Compound & Symmetry & System & Theory & Computed Eg (direct) [eV] & observed \\
\hline
tetragonal Rb2LiBiCl6 & P4/mmm & - & HSE06@PBE & 2.185 & - \\
monoclinic GeSi2O6 & C2 & +2% [001] uniaxial strain & HSE06@PBE & 6.821 & - \\
Sr2ZrSnO6 & Fm-3m & - & GW (G0W0 from PBE) & 5.737 & - \\
α-cristobalite SiO2 & P41212 & - & PW91 & 6.042 & SiO2 (P42/mnm): optical gap 8.75 eV (single crystal, 290 K, optical absorption threshold) \\
BaTiO3 & Amm2 & - & WC & 2.397 & BaTiO3 (tetragonal, P4mm): smallest direct gap 3.13 eV (single crystal, 298 K, from k^2 extrapolation, optical absorption edge) \\
orthorhombic Mg2CrSeO8 & Amm2 & - & HSE03 & 3.571 & - \\
monoclinic NaAgLi2H8N4 & C2 & uniaxial strain ∥ [001]: +3.6%, transverse dimensions constant & HSE06@PBE & 4.102 & - \\
trigonal LaBiAl2O6 & P-3m1 & - & rSCAN & 2.909 & - \\
CsNiCl3-type CsCdBr3 & - & - & PW91 & 2.917 & optical gap 4.1 eV (experimental value quoted from earlier work) \\
cubic ZnTe & F-43m & +1.6% [001] uniaxial strain & RPBE & 1.011 & unstrained ZnTe (F-43m): band gap 2.26 eV (bulk) \\
PbHgSeTe & P63mc & - & PBE+D3(BJ) & 0.625 & - \\
BiPN2F2 & - & freestanding sheet & HSE06+D3(BJ) & 3.713 & - \\